DFT results

crystal; space group; functional; heat of formation [eV per atom]; observed
Al₂Be₂Si₂P₃N₃; P1, #1; DFT-r2SCAN; -0.70; -
Mg-Pt compound Mg₂Pt; C2/c, #15; r²SCAN+SOC; -0.62; Mg2Pt (I4/mcm): formation enthalpy = -195.6 kJ/mol (powder, 298 K, solution calorimetry in tin)
CsBrCl₂ (caesium dichlorobromide); P6₃/mmc, #194; DFT-r2SCAN; -1.26; -
ordered Ta₀.₅Nb₁.₅Se; P4mm, #99; rVV10; -0.48; -